PtCs2H4 [I4/mmm] was studied in HSE06 hybrid DFT, where its computed band gap equals 3.50 eV.
AgCo2Zr2 [C2/m] was studied in DFT (PBEsol) (remark: doubtful: two programs disagree under PBEsol), where its magnetization M equals 0.06 Bohr magnetons per atom.
Al2GaAs3 [I-4m2] (-1.2% (110) biaxial strain) was studied in HSE12, where its computed minimum direct energy gap equals 2.353 eV.
Within DFT (PBEsol), PtNi2CrN [P4/mmm] is found to have a V/N of 10.8 A^3/atom.
Cs5H3F2 [C2/m] (-2.4% (001) biaxial strain) was studied in r2SCAN meta-GGA, where its V/N equals 28.9 A^3/atom.
Within DFT (PBEsol), MgTe2 (magnesium ditelluride) [Pnnm] is found to have a lowest Γ-point phonon frequency excluding acoustic modes (imaginary reported as negative) of 26.93 1/cm.
Zr3SiSe [Cmcm] (+1.6% biaxial strain in the (001) plane) was studied in rSCAN, where its density of states N(E) averaged over approximately EF ± 0.2 eV equals 0.553 states/eV per atom.
Within DFT-LDA, CaZnMg2O4 [Pmm2] is found to have an εs of 38.1.
Within r2SCAN meta-GGA, ZnPdLaGe2 [I-4m2] (+2% equibiaxial strain in (110), other strain components zero) is found to have a computed band gap of 0.00 eV.
Experimentally, unstrained Ni3Ta (I4/mmm) has a = 3.627, c = 7.455 Å (diffraction). Within r2SCAN meta-GGA, D022 Ni3Ta (-1.2% (001) biaxial strain) is found to have a cell length a of 3.556 Å, a lattice parameter c of 7.502 Å, a theoretical density of 12.50 g/cm^3, an avg. NN distance rNN of 2.514 Å, a shortest bond length from Ta to its first coordination sphere of 2.514 Å and a longest Ta bond length in the first coordination shell of 2.584 Å.
Within rev-vdW-DF2, NiRh2ScB [P4/mmm] (+3% (110) biaxial strain) is found to have a density of states N(E) averaged over approximately EF ± 0.2 eV of 0.069 states/eV per atom, a strain energy per atom of 22.76 meV/atom and an average in-plane stress (tensile positive) of 9.150 GPa.
Within r2SCAN meta-GGA, SnCoLa3 [Pm-3m] (-1.6% (111) biaxial strain) is found to have a V/N of 28.8 A^3/atom.